Computed values

Calculations on SbSeI [Pnma] with PBE0 yield an a-axis lattice constant of 9.106 Å, a b of 4.155 Å and a length of lattice vector c of 10.963 Å. When SbSeI (Pnma) is measured, a = 8.708, b = 4.131, c = 10.422 Å (on the paper's own axes). With rVV10, we obtain for Nb₅Si₃ [I4/mcm] a volume of 16 Å^3/atom. In the lab, it shows a volume of 15.91 Å³/atom (diffraction). With r2SCAN+rVV10, we obtain for hexagonal CdS a volume of 25 Å^3/atom. Experiment gives it a volume of 25.12 Å³/atom (diffraction). Calculations on Be₂C [Fm3̄m] with r2SCANh yield a polycrystalline shear modulus G of 248 GPa, a Young's modulus (isotropic average) of 534 GPa, a Poisson's ratio (polycrystalline average) of 0.0768, an elastic stiffness constant C11 of 616 GPa, an elastic stiffness constant C12 of 7.0 GPa and an elastic stiffness constant C13 of 7.0 GPa. As measured, Be2C (Fm-3m) has a Young's modulus of 343 GPa (cubic, 293 K) and a Poisson's ratio of 0.1. Calculations on Cs₂Hg₃S₄ [Ibam] (on the r2SCAN+rVV10 structure) with B3LYP yield a calculated smallest direct gap of 3.22 eV. Experimentally, it has a band gap of 2.81 eV (direct). Calculations on beta-Ga₂O₃ [C2/m] with r2SCAN+D3 yield a calculated energy band gap of 3.1 eV. Experimentally, Ga2O3 (C2/m) has a band gap of 4.9 eV (monoclinic). Calculations on Heusler Ni2HfAl [Fm-3m] with B3LYP yield an a-axis lattice constant of 6.112 Å. When it is measured, a = 6.081 Å (Cu2MnAl type). With G₀W₀@r2SCAN, we obtain for BaLa2In2S7 [Pbam] (on the r2SCAN structure) a calculated smallest direct gap of 2.60 eV. Calculations on hashemite (BaCrO₄) with PBE+D3 yield an a-axis lattice constant of 9.074 Å, a b of 5.585 Å and a length of lattice vector c of 7.348 Å. In experiments on it, a = 9.103, b = 5.526, c = 7.337 Å (diffraction, on the paper's own axes). With r2SCAN, we obtain for half-Heusler ErPdBi a polycrystalline shear modulus G of 42.7 GPa, a Poisson's ratio (polycrystalline average) of 0.297, an elastic stiffness constant C11 of 143 GPa, an elastic stiffness constant C12 of 65.0 GPa, an elastic stiffness constant C13 of 65.0 GPa and an elastic stiffness constant C33 of 143 GPa. Calculations on Li₂MoO₄ [R3̄] with HSEsol yield a static εr of 5. When it is measured, the static permittivity is 5.61 (ceramic, microwave, cold sintered, 95.7% dense). With RPBE, we obtain for Na2In2SiS6 [Cc] a calculated energy band gap of 2.3 eV. In the lab, Na2In2SiS6 (Cc) shows a band gap of 3.27 eV (monoclinic).